Simulation summary

PBEsol run on Ru₂TaTi (space group P4/mmm, #123), (110)-oriented surface, t_film = 6.5 Å finished: average nearest-neighbor distance = 2.628 angstrom, film thickness (nucleus to nucleus) = 4.462 angstrom, closest atom–atom distance = 2.575 angstrom
r²SCAN run on Al₃As₂BP₂ (space group P3m1, #156), neutral As-site vacancy (next to 1 Al and 3 B), supercell of 32 atoms finished: mean outward displacement of first-shell atoms from the defect site = 0.758 angstrom, maximum change in position of a host atom = 1.070 angstrom
PBEsol run on GdPt₃ (space group Pm3̄m, #221), (111)-oriented surface, t_film = 7.1 Å finished: average nearest-neighbor distance = 2.841 angstrom, film thickness (nucleus to nucleus) = 5.034 angstrom, closest atom–atom distance = 2.826 angstrom
PBE0@PBE run on GaAl2N3 (space group Cmc21), In substituting for Ga, 1 in 4 (remark: doubtful) finished: computed largest gap near EF = 4.486 eV [experimental value: GaAl2N3 (alloy, P63mc): band gap 4.87 eV (film, optical transmittance and reflectance)]
rVV10 run on AsS₃Sb (space group C2/m, #12), neutral Sb-site vacancy, supercell of 30 atoms (remark: doubtful) finished: total magnetization of the cell = 0.175 μB, highest spin magnetic moment among all atomic sites = 0.017 μB
BLYP run on indium(III) antimonide-I, (110)-oriented surface, t_film = 11.7 Å (remark: doubtful: it includes the strain energy of another functional's geometry) finished: E_surf = 0.25 J/m²
PET-OMAD-S+D3(BJ) (machine-learned potential) run on Al₄Mg₅N₈Zn (space group P1, #1) finished: formation energy from the elements = -1.04 eV/atom
PBEsol run on ordered PtGe₀.₅Si₀.₅ (space group Pmma, #51), neutral Si-site vacancy, supercell of 32 atoms finished: mean outward displacement of first-shell atoms from the defect site = 0.084 angstrom, maximum change in position of a host atom = 0.151 angstrom
PBEsol run on bismuth oxysulfide (space group I4/mmm, #139), neutral S antisite on the Bi site, supercell of 25 atoms finished: mean outward displacement of first-shell atoms from the defect site = -0.216 angstrom, maximum change in position of a host atom = 0.635 angstrom
PBEsol run on germanium monotelluride, 2D sheet finished: computed electronic band gap = 0.70 eV
r2SCAN+D3(BJ) run on Ti2SiGe (space group Pmmm), Al substituting for Ge, under -1.2% of biaxial strain in the (100) plane (on the ordered crystal's own axes), 1 in 8 finished: near-Fermi-level density of states (DOS, window half-width ≈ 0.4 eV) = 0.570 states/eV per atom
PBE+D3(BJ) run on Hf₃SSe₅ (space group P3m1, #156) finished: a-axis lattice constant = 3.704 angstrom, c-axis lattice parameter = 18.09 angstrom